Calculated properties

hexagonal intermetallic ThNi₅ (P6/mmm) / r2SCAN, at 300 K with vibrations / mean atomic volume at T = 300 K (r²SCAN, lattice vibrations included): 13.86 Å^3/atom; vs lab value: volume 13.96 Å³/atom (diffraction)
orthorhombic HfZrC (hafnium zirconium carbide) (Imma) / DFT-r2SCAN / ΔHf: -0.76 eV per atom
orthorhombic KGaSb₄ (potassium gallium antimonide) (Pnma), (001) slab / r2SCAN+rVV10 (remark: may be polar) / surface energy γ: 0.55 J/m^2
orthorhombic intermetallic LaMg₅Ga₂ (Immm) / DFT-r2SCAN / ΔHf: -0.30 eV per atom
tetragonal Ag₂GeHgS₄ (I-42m) / r2SCAN+rVV10 / ΔHf: -0.27 eV per atom
cubic intermetallic Sc₂RuIr (Fm-3m) / DFT-r2SCAN / average volume per atom: 16.4 Å^3/atom
monoclinic Tm₂Mo₃Si₄ (thulium molybdenum silicide) (P2₁/c) / DFT-r2SCAN (remark: 4f moments left out) / net magnetic moment μ: 0.00 Bohr magnetons per atom
tetragonal SrSn₃Te₄ (strontium tin telluride) (P4/mmm) / DFT-HSE06 / calculated smallest direct band-gap energy Eg,dir: 0.53 eV